Simulation summary

When L12 ZrIr3 (Pm-3m) (+1.5% biaxial strain in the (001) plane) is calculated with PBEsol, the density is 17.96 g/cm³, the mean distance to the nearest neighbour is 2.782 Å, the shortest distance from Zr to its first shell of neighbours is 2.782 Å, the longest distance from Zr to its first shell of neighbours is 2.823 Å and the strain normal to the (001) plane is -1.503 %.
Measurements on NaNbS2 (P63/mmc) find a = 3.366, c = 14.52 Å (diffraction). When NaNbS₂ (P6₃/mmc) is calculated with PBEsol, the density is 4.275 g/cm³, the mean distance to the nearest neighbour is 2.562 Å, the lattice constant a is 3.375 Å, the lattice constant c is 14.18 Å and the mean distance from the S site to its 6 nearest neighbours is 2.640 Å.